Compound	Space group	Case	Functional	V/N [Å³/atom]	experiment
hexagonal YPt3	No. 194	-	DFT-PBE	17.8	YPt3 (Pm-3m): volume 16.93 Å³/atom (diffraction)
hexagonal Sc2Co	No. 180	-	DFT-PBEsol	17.8	Sc2Co (I4/mcm): volume 19.04 Å³/atom (diffraction)
Mn2FeMoO6	R3	-	r2SCAN+U	11.1	-
NiP	I4/mmm	no spin	r2SCAN+rVV10	15.1	NiP (Pbca): volume 12.72 Å³/atom (diffraction)